First-principles data

compound, symmetry, case, functional, remark, result, measured
B1 LaAs, -, "Ca_La center, Ca doping level: 12.5%", revPBE+D3(BJ), -, density of electronic states g(E) within roughly 0.4 eV on either side of the Fermi level 0.311 states/eV per atom, -
zircon ErVO4, -, -, HSE, -, net magnetization 0.50 Bohr magnetons per atom, -
Ga2AlP3, Cc, -, GGA-PBEsol, -, heat of formation -0.45 eV per atom, -
Hf2ZrTiO8, Pmmm, -, r²SCAN, -, density ρ 7.164 g/cm3; mean nearest-neighbor separation 2.035 Å; a-axis lattice constant 3.169 Å; b-axis length 6.734 Å; lattice parameter c 6.778 Å; mean nearest-neighbour (NN) distance of titanium for a coordination number of 6 2.014 Å, -
4H-SiC, P63mc, -, PET-OMAD-S+D3(BJ) (machine-learned potential), -, heat of formation -0.31 eV per atom, "formation enthalpy = -66.6 kJ/mol, or -0.345 eV/atom (4H)"
RuIr, R-3m, "(11-20) surface, 8.1 Å film", GGA-PBEsol, -, surface formation energy 3.44 J/m2, -
Ti2PdZn, P4mm, "(110) surface, 9.0 Å film", GGA-PBEsol, -, electron work function 4.40 eV, -
zincblende CdSe, -, -, r²SCAN+D3(BJ), -, shear modulus (VRH average) 14.81 GPa; Young's modulus E in the Hill approximation 40.74 GPa; C11 65.36 GPa; C12 49.26 GPa; C44 22.25 GPa; Poisson's ratio from the Hill-averaged bulk and shear moduli 0.376, "CdSe (F-43m): Young's modulus = 53 GPa (film, on GaSb (211)B substrate, nanoindentation); CdSe (P63mc): shear modulus = 15.3 GPa, Poisson's ratio = 0.37"
ε-InSe, -, -, PBE+D3(BJ), -, hole eff. mass (directional harmonic avg.) 0.107 m₀, InSe (hexagonal): hole mass = 0.5 m_e (in the basal plane)
Hg, P6/mmm, "Mg_Hg center (11-fold site), on 1 of 27 sublattice sites", PET-OMat-S (machine-learned potential), -, substitutional energy -0.10 eV, -
LaAgZnAs2, P3m1, -, GGA-PBEsol, -, heat of formation -0.68 eV per atom, -
Ba2SrHfTi2O9, Cmmm, -, r²SCAN, -, density ρ 6.596 g/cm3; mean nearest-neighbor separation 2.148 Å; a-axis lattice constant 5.697 Å; b-axis length 17.06 Å; lattice parameter c 4.044 Å; mean nearest-neighbour (NN) distance of titanium for a coordination number of 6 1.996 Å, -
SnHgSe2, Cm, "atomically thin sheet, 3 ML", PBE+D3(BJ), -, cleavage energy Ecl 0.51 J/m2, -
ordered Zr0.5Ti0.5Si2, Pmmn, "(010) slab, slab thickness = 3.6 Å", LDA, -, mean nearest-neighbor separation 2.447 Å; z_max − z_min of the slab's atomic positions 2.968 Å; minimum nearest-neighbour distance 2.278 Å, -
LiAlS2, P3m1, -, GGA-PBE, -, a-axis lattice constant 3.795 Å; lattice parameter c 6.483 Å, -
Sc2GaN3, Cmc21, -, PBE0, -, calculated Eg 2.84 eV, -
In3P2As, Pm, -, PET-OMat-S (machine-learned potential), -, compression modulus 54 GPa, -
ThTe2I2, C2/m, "atomically thin sheet, 1 monolayer", HSE, -, electron affinity χ 3.74 eV, -
ScAlInGaO6, R3, -, rVV10, -, calculated Eg 2.71 eV, -
WP, I41md, "(100) surface, 8.0 Å film", WC, -, density of electronic states g(E) within roughly 0.2 eV on either side of the Fermi level 0.503 states/eV per atom, -
ordered Cd0.5Zn0.5Te, R3m, "(11-20) slab, slab thickness = 6.6 Å", PBE0@PBE, -, ionization potential (IP) 6.06 eV, -
Ca2PbO4, Pbam, -, r²SCAN, -, average volume per atom 13.9 Å³ per atom, volume = 13.73 Å³/atom (diffraction)
LaYZr2O7, Imma, -, SevenNet-0+D3(BJ) (machine-learned potential), -, heat of formation -3.53 eV per atom, -
CoNi3Ge2Si2, Pm, -, GGA-PBEsol, -, average volume per atom 12.6 Å³ per atom, -
L12 Fe3Ni, -, -, PW91, -, density of electronic states g(E) within roughly 0.4 eV on either side of the Fermi level 1.256 states/eV per atom; spin polarization near the Fermi level -34.63 %; largest atomic spin magnetic moment 2.487 μ_B, -
rocksalt LiCl, -, "(110) slab, slab thickness = 9.1 Å", PBE+D3(BJ), -, calculated Eg 5.03 eV, "bulk LiCl (rock salt, Fm-3m): band gap = 9.4 eV (mostly low-temperature values)"
NiSi, -, "(001)-cut slab, approximately 8 Å thick, with Ge on the outermost Si sites", GGA-PBEsol, -, electron work function 4.60 eV, -
ZnCd3Te4, P-43m, -, GGA-PBEsol, -, largest normal-mode wavenumber at the simulation cell's Brillouin-zone center 165.8 cm⁻¹; alloy formation enthalpy from the R3m parent compounds ZnTe and CdTe 6.653 meV/atom, -
Nb2W2Mo, C2/m, "(100) surface, 6.5 Å film", GGA-PBE, doubtful: it includes the strain energy of another functional's geometry, surface formation energy 2.97 J/m2, -
Co2Pd, Immm, "(001) slab, slab thickness = 15.8 Å", GGA-PBEsol, -, net magnetization 1.31 Bohr magnetons per atom, -
MgCoF4, Cmmm, -, GGA-PBEsol, without LO-TO splitting, maximum zone-center phonon frequency (no LO-TO splitting) 501 cm⁻¹, -
ordered Cd0.5Zn0.5S, P3m1, "S_i^× center, 32-site supercell, all Δμ = 0 relative to the elemental phases", GGA-PBEsol, -, formation energy 1.50 eV, -